{"compound": "AsS2", "space_group": "P63/mmc", "method": "LDA", "remark": "doubtful: it includes the strain energy of another functional's geometry", "energy relative to the P21 phase [meV/atom]": 314.5}
{"compound": "C3H3BrN2O3", "space_group": "No. 11", "method": "LDA", "remark": "doubtful", "orientationally averaged effective hole mass (harmonic average) [m₀]": 2.480}
{"compound": "SrPbW2O8", "space_group": "I-4", "method": "r²SCAN", "cell volume per atom [A^3/atom]": 15}
{"compound": "MnPdSeS3", "space_group": "No. 8", "system": "+1.6% uniaxial strain along [010], other dimensions held", "method": "PBEsol+DMFT", "largest paramagnetic-state d-shell local moment at long times [μB]": 3.239, "instantaneous d-shell moment (maximum over sites) [μB]": 3.468}
{"compound": "LaLiCdAs2", "space_group": "No. 156", "system": "+1.5% biaxial strain in the (0001) plane", "method": "r²SCAN", "calculated bandgap energy [eV]": 1.3}
{"compound": "carbon ditelluride (CTe2)", "space_group": "No. 60", "method": "rVV10", "remark": "doubtful", "me* [m₀]": 0.59}
{"compound": "niobium disulfide (NbS2)", "space_group": "No. 160", "method": "rev-vdW-DF2", "E_form [eV atom⁻¹]": -1.2, "measured": "NbS2 (phase not stated): formation enthalpy = -356 kJ/mol (298.15 K)"}
{"compound": "HfCoPdIn", "space_group": "No. 131", "method": "LDA", "remark": "doubtful", "D(E) averaged from about 0.4 eV below to about 0.4 eV above EF [states/eV per atom]": 0.698, "DOS spin polarization near EF [%]": -7.55, "maximum local spin moment [μB]": 0.624}
{"compound": "Ruddlesden–Popper bilayer strontium ruthenate", "space_group": "No. 139", "system": "+2% biaxial strain in the (110) plane", "method": "GGA-PBEsol", "remark": "doubtful", "cell volume per atom [A^3/atom]": 13, "measured": "unstrained Sr3Ru2O7 (I4/mmm): volume = 12.96 Å³/atom (diffraction)"}
{"compound": "RuO4", "space_group": "C2/c", "method": "TASK", "calculated minimum direct band gap [eV]": 2.972}
{"compound": "MgCdZnHgS4", "space_group": "No. 82", "method": "r²SCAN", "E_form [eV atom⁻¹]": -0.9}
{"compound": "SiSSe", "space_group": "P21/c", "system": "+2% uniaxial strain along [001]", "method": "HSE06+D3", "threshold energy for strong absorption (10 per micrometer) [eV]": 4.350, "reflectance at 589 nm [%]": 14.70, "n at 589 nm": 2.243, "absorption index k at 589 nm": 0.000, "n at 193 nm": 2.874, "absorption index k at 193 nm": 1.081}
{"compound": "C40 WAl2", "system": "at 2 GPa", "method": "r²SCAN", "cell volume per atom [A^3/atom]": 15}
{"compound": "ordered In0.875Al0.125P", "space_group": "No. 38", "method": "GGA-PBEsol", "cell volume per atom [A^3/atom]": 25}
{"compound": "ScCuZnAl", "space_group": "No. 216", "method": "HSE12", "calculated bandgap energy [eV]": 0.0}
{"compound": "NaBSe2", "space_group": "No. 122", "method": "PET-OMat-S (machine-learned potential)", "lowest q = 0 optical phonon frequency ν_opt (minus sign if imaginary) [cm⁻¹]": 72.54}
{"compound": "monoclinic cadmium metasilicate", "method": "GGA-PBEsol", "d_min(O–first shell) [Å]": 1.604, "maximum first-shell bond length around oxygen [Å]": 1.670}
{"compound": "Co3Pt2Pd2Ni", "space_group": "P-4m2", "method": "GGA-PBEsol", "calculated bandgap energy [eV]": 0.0}
{"compound": "Ca6VSO7", "space_group": "No. 216", "method": "r²SCAN", "cell volume per atom [A^3/atom]": 15}
{"compound": "SrCo2SiGe", "space_group": "No. 107", "system": "on the lattice of SrRh2SiGe", "method": "HSE", "remark": "doubtful: the cell isn't fully relaxed", "magnetization M [μB/atom]": 0.7}
{"compound": "Ag2CdGeS3Te", "space_group": "No. 8", "method": "GGA-PBEsol", "cell volume per atom [A^3/atom]": 24}
{"compound": "MoRu2Ni", "space_group": "P4/mmm", "system": "on the lattice of NbRu2Ni", "method": "GGA-PBEsol", "magnetization M [μB/atom]": 0.0}
{"compound": "Mg3S2Te", "space_group": "No. 164", "system": "-1% uniaxial strain along [11-20]", "method": "HSE", "calculated bandgap energy [eV]": 0.7}
{"compound": "tetragonal zircon BiVO4", "space_group": "I41/amd", "system": "+2.4% biaxial strain in the (001) plane, other dimensions held", "method": "r²SCAN", "orientationally averaged effective hole mass (harmonic average) [m₀]": 0.916, "energy difference ΔE with respect to the unstrained lattice [meV/atom]": 10.93, "mean in-plane stress σ∥ (positive = tensile) [GPa]": 5.065}
{"compound": "PbGe2Se3", "space_group": "No. 11", "system": "on the lattice of PbSn2Se3", "method": "M06-SX", "calculated minimum direct band gap [eV]": 0.731}
{"compound": "CrMnSb2O8", "space_group": "No. 65", "method": "TM", "remark": "doubtful: it includes the strain energy of another functional's geometry", "E_form [eV atom⁻¹]": -1.8}
{"compound": "Y2CoMnCSi2", "space_group": "No. 8", "system": "-1% uniaxial strain along [001]", "method": "r²SCAN", "maximum first-shell bond length around cobalt [Å]": 1.825, "mean ε_trans [%]": 0.248}
{"compound": "SiP2O6F2", "space_group": "No. 147", "system": "+0.75% biaxial strain in the (0001) plane", "method": "r2SCAN+D3(BJ)", "remark": "doubtful", "orientationally averaged effective hole mass (harmonic average) [m₀]": 2.563}
{"compound": "ζ′-Au5Sn", "method": "r²SCAN", "cell volume per atom [A^3/atom]": 18, "measured": "volume = 17.88 Å³/atom (diffraction)"}
{"compound": "C6H12N2O8", "space_group": "P-1", "system": "at 4 GPa", "method": "HSE06+D3", "remark": "doubtful", "me* [m₀]": 3.60}
{"compound": "Ca3ZnO", "space_group": "No. 221", "system": "-2% biaxial strain in the (110) plane", "method": "HISS", "calculated bandgap energy [eV]": 0.0}
{"compound": "ReNi4", "space_group": "I4/m", "method": "HSE", "remark": "without LO-TO splitting", "highest-frequency Γ mode without LO–TO splitting [cm⁻¹]": 288}